In the lab, SrNbO2N (alloy, I4/mcm) shows a band gap of 1.9 eV (optical absorption edge). HSE06 gives strontium niobium oxynitride in Ima2, orthorhombic a calculated Eg of 2.62 eV.

r2SCAN predicts that O₉Ti₃Y₂ in Pnma, orthorhombic has a pressure derivative of the band gap of 12.6 meV/GPa, a calculated change in band gap per unit volumetric strain of -2.32 eV, a calculated volume deformation potential of the minimum direct band gap of -2.13 eV and a bulk modulus −V(∂P/∂V) of 184 GPa.

r2SCAN predicts that Ir₄ScZnZr₂ in R-3m, rhombohedral has a CIELAB lightness of 72, a CIELAB a* of 3, a CIELAB b* (+ yellow, − blue) of 2 and a CIELAB chroma C* of 3.

r2SCAN predicts that BaPtZn in P6₃/mmc, hexagonal has a resistivity–mean free path product along the worst axis of 28.8 ×10⁻¹⁶ Ω m².

r2SCAN gives Ag₂F₈GaPb in P2/m, monoclinic a 4s-projected electron count per Ga site in the occupied bands of 0.4, a mean energy of the filled gallium 4s states measured from the valence band edge of -6.61 eV, a 4p-projected electron count per Ga site in the occupied bands of 0.6, a mean energy of the filled gallium 4p states measured from the valence band edge of -4.73 eV, a 2p-projected electron count per F site in the occupied bands of 5.6 and a mean energy of the filled fluorine 2p states measured from the valence band edge of -3.45 eV.

r2SCAN predicts that Al₅CuNiSr in Imm2, orthorhombic has a nearest-neighbour Ni–Al distance of 2.28 Å, a nearest-neighbour Cu–Al distance of 2.36 Å and a nearest-neighbour Sr–Cu distance of 3.23 Å.

r²SCAN+U predicts that KGe2V3O9 in P63/mmc has a pressure derivative of the band gap of -4.7 meV/GPa, a calculated change in band gap per unit volumetric strain of 0.49 eV, a calculated volume deformation potential of the minimum direct band gap of 0.46 eV, a fractional change in magnetic moment per fractional change in volume of 0.18 and a bulk modulus −V(∂P/∂V) of 105 GPa.

r2SCAN gives Co₈In in I4/mmm, tetragonal an electric field gradient Vzz at In of 0.51 ×10²¹ V/m², a (Vxx − Vyy)/Vzz at the In site of 0.00, an In NQCC (absolute value) of 9.52 MHz and a highest pure quadrupole resonance frequency of indium of 1.59 MHz.

r²SCAN+rVV10 predicts that vanadium pentafluoride in Pnma, orthorhombic has an average electron effective mass of 5.40 m_0.

r²SCAN + SOC gives FeGeLiNb in F-43m, cubic a valence-band spin splitting of 0.00 meV, a spin-splitting coefficient αVB of 0.06 eV Å and a SOC-induced conduction-band spin splitting of 0.00 meV.

r²SCAN+U predicts that K₃NpO₉Pu₂ in Cm, monoclinic has a magnitude of ms(Np) with SOC of 1.02 μ_B.

r2SCAN gives GaPt₂ScSr in I-4m2, tetragonal a reflection dip wavelength λ_dip of 450 nm and a reflectance at the dip minimum of 35 %.

r2SCAN gives Ni₈Zn in I4/mmm, tetragonal a mean atomic volume of 10.7 Å^3/atom.

r2SCAN gives AlBMn in C2/m, monoclinic an elastic constant C11 of 424 GPa, an elastic constant C12 of 32.5 GPa, an elastic constant C13 of 85.5 GPa, an elastic constant C22 of 240 GPa, an elastic constant C23 of 85.0 GPa and an elastic constant C33 of 269 GPa.

r2SCAN gives Ba₂GaGe₃Pt₄ in P-4m2, tetragonal an average Bader volume of Ba of 23.6 Å3, an average Bader volume of Pt of 24.2 Å3, an average Bader volume of Ga of 14.8 Å3 and an average Bader volume of Ge of 16.8 Å3.

r2SCAN gives Ag₆BaSr₁₂ in Im-3, cubic a net magnetic moment μ of 0.00 Bohr magnetons per atom.

r2SCAN predicts that Fe2Co2NiIrAl2 in P-4m2 has a density of states at the Fermi level of 0.37 per eV per atom.

r2SCAN predicts that Ga₆La₂Pt₃ in P-62m, hexagonal has a width of the hyperbolic frequency range of 0.00 eV and an avg. Im ε_inter for λ from 800 to 2500 nm of 50.

r2SCAN gives sulvanite copper niobium sulfide an elastic constant C11 of 100 GPa, an elastic constant C12 of 14.6 GPa and an elastic constant C44 of 20.4 GPa.

r2SCAN gives BNNiZr in P4/nmm, tetragonal a mean atomic volume of 10.2 Å^3/atom.

r2SCAN predicts that Ag₂CaIn in Fm-3m, cubic has an elastic constant C11 of 77.1 GPa, an elastic constant C12 of 54.0 GPa and an elastic constant C44 of 27.6 GPa.

r2SCAN gives AgPt₆W in P4/mmm, tetragonal a reflectivity (450 nm) of 69 %, a reflectivity (550 nm) of 69 %, a reflectivity (633 nm) of 70 % and a reflectivity (650 nm) of 70 %.

r²SCAN+U gives MnO₆Pb₂Re in I4mm, tetragonal a paramagnetic Curie temperature θp of -56 K.

r2SCAN gives CaMg₂Sr₈ in C2/m, monoclinic a site-resolved magnetic moment (Ca) of 0.05 μ_B and a site-resolved magnetic moment (Mg) of 0.05 μ_B.